(101) Si1 Ta2 surface (I4/mcm), film 7.9 angstroms in thickness / SevenNet-0 (machine-learned potential) / surface formation energy 2.5 J m⁻²
rock-salt HfC (Fm-3m) / r²SCAN / a-axis lattice constant 4.641 Å [expt.: a = 4.641 Å]
ScAu2 (I4/mmm), (100) surface, 3.5 Å film / r²SCAN / calculated bandgap 0.0 eV
(100) Br2 Cl3 Na5 surface (C2/m), film 13.6 angstroms in thickness / GGA-PBEsol / ionisation energy 6.4 eV
(100) Co1 Fe3 surface (Pmma), film 7.9 angstroms in thickness / LDA / mean density of states in a window of roughly ±0.2 eV centred on E$_F$ 1.013 states/eV per atom / spin polarization around the Fermi energy -11.60 % / largest atomic spin magnetic moment 2.630 μ_B
Ge2 S1 Te1 (Pm), neutral tellurium monovacancy (VTe), 32-site supercell, all Δμ = 0 relative to the elemental phases / GGA-PBEsol (remark: doubtful) / ΔE$_f$ 1.5 eV
B2 MgSc (Pm-3m), neutral Mg vacancy, 32-atom cell / GGA-PBEsol / mean density of states in a window of roughly ±0.4 eV centred on E$_F$ 1.181 states/eV per atom
Al1 Mo2 N4 W1 (P1) / GGA-PBE / a-axis lattice constant 3.090 Å / lattice constant b 5.844 Å / cell length c 6.350 Å
Co1 Si1 V1 (F$\bar{4}$3m), palladium dopant on a cobalt site (Pd$_{Co}$), 12.5% Pd doping / B3LYP (remark: doubtful) / total magnetization of the cell 0.000 μ_B / largest atomic spin magnetic moment 0.004 μ_B
3R-MoS$_2$ (R3m), sheet, 3 monolayers / r2SCAN+rVV10 (remark: doubtful) / conduction band minimum below the vacuum level 4.4 eV [expt.: MoS2 (P63/mmc): electron affinity 4 eV]
Ge2SSe (Pmn21) / r²SCAN / calculated maximum bandgap in the neighbourhood of the Fermi energy 0.947 eV / calculated energy gap between occupied and unoccupied states 0.947 eV [expt.: Ge2SSe (alloy, Pnma): band gap 1.38 eV (polarised absorption and photoreflectance)]
Ge3Si3N8 (Pm), neutral Si vacancy (site 1 of 3), 28-atom cell, from the pure elements / MACE-MPA-0 (machine-learned potential) / ΔE$_f$ 11.3 eV
C1 Ge1 Si1 Sn1 (P3m1) / GGA-PBE / mean density of states in a window of roughly ±0.2 eV centred on E$_F$ 0.068 states/eV per atom
CuPt-ordered GaAlAs$_2$, germanium dopant on a gallium site (GeGa), 1/7 substitution / GGA-PBEsol / substitution energy 1.3 eV
N2 Nb1 Ta1 (P$\bar{6}$m2) / LDA / ΔH$_f$ -1.6 eV per atom
In1 N8 Sc7 (Cmmm), neutral fluorine in an interstitial position (F$_{i}$), 32-site supercell, all Δμ = 0 relative to the elemental phases / GGA-PBE / ΔE$_f$ 1.3 eV
(11$\bar{2}$0) C1 Ge1 Si2 surface (P3m1), film 7.0 angstroms in thickness / GGA-PBE / ionisation energy 4.5 eV
Bi1 Sb3 Te6, iodine dopant on a tellurium site (ITe) (site 3 of 6) in a sheet, 1/18 substitution / PBE+D3(BJ) (remark: doubtful) / WF 4.3 eV
O2 Si1 (Cc) / HSE06@PBE / calculated min. direct gap 7.424 eV [expt.: O2 Si1 (P42/mnm): optical gap 8.75 eV (single crystal, 290 K, optical absorption threshold)]
Al1 B4 P5 (Cm), neutral phosphorus monovacancy (VP) (site 4 of 5), cell size N$_{atoms}$ = 30 / GGA-PBE / average outward relaxation of the first-neighbor shell around the defect 0.308 Å / max. displacement of host atoms 0.401 Å
Al3 Ga1 N4 (Pm$\bar{3}$m), neutral gallium monovacancy (VGa), 32-site supercell, all Δμ = 0 relative to the elemental phases / SevenNet-l3i5 (machine-learned potential) / ΔE$_f$ 4.2 eV
La2IrAgSb2 (R3m), (11-20) surface, 4.7 Å film / GGA-PBE / mean NN distance 2.772 Å / separation of the film's two opposite outermost atomic planes 3.691 Å / minimum atomic pair distance r$_{min}$ 2.642 Å
MoW2N3 (R32), neutral Mo vacancy, 24-atom cell, from the pure elements / PET-MAD-S 1.6 (machine-learned potential) / ΔE$_f$ -1.9 eV
Bi1 C2 V1 (P3m1), sheet, 1 layer thick / PET-OMat-S (machine-learned potential) (remark: doubtful: it includes the strain energy of another functional's geometry) / ΔH$_f$ 0.8 eV per atom